DFT results

trigonal CaMg2Sb2O8 (P-3) was studied in MACE-MPA-0 (machine-learned potential), where its atomic volume equals 16.8 Å^3/atom.

Within PBEsol, trigonal Ga2AlN3 (P3m1) is found to have an atomic volume of 11.1 Å^3/atom.

27R-SiC (R3m) was studied in non-SCC DFTB (tight binding), where its atomic volume equals 10.5 Å^3/atom. In experiments on SiC (R3m), the volume is 10.34 Å³/atom (27-layer polytype, diffraction).

Within rigid-ion Morse (force field), K2NiF4-type dibarium stannate ((001) biaxial strain, ε = +1.6%) is found to have an atomic volume of 16.7 Å^3/atom. As measured, unstrained Ba2SnO4 (I4/mmm) has a volume of 16.17 Å³/atom (diffraction).

TiSi2-type titanium digermanide was studied in r2SCAN, where its atomic volume equals 15.8 Å^3/atom. Experimentally, TiGe2 (Fddd) has a volume of 15.97 Å³/atom (diffraction).

monoclinic ScInY2N4 (Cm) was studied in PBEsol, where its atomic volume equals 13.1 Å^3/atom.

Within LDA, tetragonal ScAu2Sn (P4/mmm) is found to have an atomic volume of 18.4 Å^3/atom.

Within PET-OMat-S (machine-learned potential), RuGa2Al6 (P-62m) is found to have an atomic volume of 16.3 Å^3/atom.

Within PBEsol, monoclinic Mg5CdS6 (Cm) is found to have an atomic volume of 22.9 Å^3/atom.

cubic CaZnAg4 (F-43m) was studied in r2SCAN, where its atomic volume equals 19.8 Å^3/atom.

Within r2SCAN, tetragonal MgAg2SnS4 (P-42m) ((001) biaxial strain, ε = -1%) is found to have an atomic volume of 23.7 Å^3/atom.

Within MACE-MPA-0+D3(BJ) (machine-learned potential), rhombohedral AgCoS2 (R-3m) is found to have an atomic volume of 16.2 Å^3/atom.

Within LDA, monoclinic HgSnSTe (C2/m) is found to have an atomic volume of 24.7 Å^3/atom.

Within PET-MAD-S 1.6+D3(BJ) (machine-learned potential), tetragonal Mg2HgZn2Se5 (I-4m2) (external pressure of 1.5 GPa) is found to have an atomic volume of 24.4 Å^3/atom.

In2Al2NAs3 (P3m1) was studied in PBEsol, where its atomic volume equals 22.1 Å^3/atom.

Within HSE06, A15 triniobium germanide (Pm-3n) (+1.5% [110] uniaxial strain) is found to have an atomic volume of 16.9 Å^3/atom. Experiment gives unstrained Nb3Ge (Pm-3n) a volume of 17.25 Å³/atom (diffraction).